Calculations on GaSb3O6 (No. 36) with r2SCAN+rVV10 yield a net spin moment of 0.0 μ_B/atom.

With r2SCAN, we obtain for ScTaN2 (R-3m) a bulk modulus of 280 GPa.

With the study of a defect (r2SCAN+rVV10, against HSE06's band edges), we obtain for a Co_i center in ordered InAs0.75P0.25 (No. 25) a formation energy of the defect with the Fermi level at mid-gap, under growth conditions that favour it of 1.89 eV and an energy to form the interstitial from its elemental reservoir at a mid-gap Fermi level of 1.54 eV.

With HSE06, we obtain for Bi4Si3O12 (I-43d) a calculated energy band gap of 5.3 eV. In experiments on it, the optical gap is 4.35 eV (single crystal, transmission cut-off wavelength).

Calculations on BeSiP2 (No. 122) with HSE06 yield a calculated energy band gap of 1.9 eV.

Calculations on the ThNb2O7 (010) surface (No. 63) with r2SCAN yield a specific surface energy of 0.8 J/m^2.

With r2SCAN, we obtain for Mg8Ag4Cd (No. 139) an E_f of -0.1 eV atom⁻¹.

With r2SCAN, we obtain for WCr2 (No. 139) (NSP calculation) a volume of 13 Å^3/atom.